First-principles data

Within r2SCAN, a (010)-cut slab of Zr-Pt-Zn-Al compound Zr$_{3}$Pt$_{3}$ZnAl$_{2}$ (about 12 Å thick ({10-10} on the underlying hexagonal axes), with Ni for the outermost Pt) is found to have a WF of 3.8 eV.
Within r²SCAN+rVV10, a neutral P vacancy in LiNi2P2 in I4/mmm (25-atom cell) is found to have an electronic density of states near the Fermi level (within about 0.4 eV) of 0.512 states/eV per atom.
The (001) surface plane of Pd-Ni-In compound Pd$_{6}$NiIn$_{5}$ in Immm (12.9 Å film) was studied in BEEF-vdW (remark: doubtful: it includes the strain energy of another functional's geometry), where its γ$_{surf}$ equals 0.7 J m-2.
The (11$\bar{2}$0) surface plane of InCdAsS in R3m (10.6 Å film) was studied in PBEsol, where its electron affinity (EA) equals 4.3 eV.
the Nb-Ag-Hg compound Nb$_{6}$Ag$_{3}$Hg in Amm2 was studied in PBEsol, where its bulk modulus K equals 160 GPa.
Within LDA, the (110) surface plane of zirconium cobalt silicide Zr$_{2}$Co$_{3}$Si$_{4}$ in Cmce (7.2 Å film) (remark: doubtful: it includes the strain energy of another functional's geometry) is found to have a γ$_{surf}$ of 2.6 J m-2.
monoclinic NbLaO$_{4}$ was studied in mTASK, where its theoretical widest DOS gap near the Fermi level E$_{F}$ equals 5.365 eV and its theoretical energy separation between the highest filled and lowest empty states equals 5.365 eV. Measurements on it find a band gap of 4.35 eV (monoclinic fergusonite, powder, UV-vis diffuse reflectance).
Within PBEsol, the nickel tin arsenide Ni$_{5}$SnAs$_{2}$ in Immm is found to have a volume of 13 Å³ per atom.
the magnesium mercury zinc sulfide MgHgZnS$_{3}$ in Imm2 was studied in SCAN, where its direction-averaged hole mass m$_{h}$ (harmonic mean) equals 0.456 m₀.
ordered SrMg$_{0.5}$Zn$_{0.5}$ in R3m was studied in PBEsol, where its electronic density of states near the Fermi level (within about 0.4 eV) equals 0.963 states/eV per atom.
Within HSE06, a neutral Ge self-interstitial in manganese gallium germanide Mn$_{2}$Ga$_{2}$Ge in P$\bar{3}$m1 (30-atom cell) is found to have an electronic density of states near the Fermi level (within about 0.4 eV) of 0.354 states/eV per atom, a spin polarization near the Fermi level of -19.46 %, a total spin moment m$_{s}$ of the cell of 37.18 μB and a maximum atom-resolved spin moment of 3.705 μB.
Within r2SCAN, the Hf-Zr-In-Bi compound Hf$_{3}$Zr$_{5}$In$_{2}$Bi$_{2}$ in Imm2 is found to have a formation energy of -0.3 eV atom⁻¹.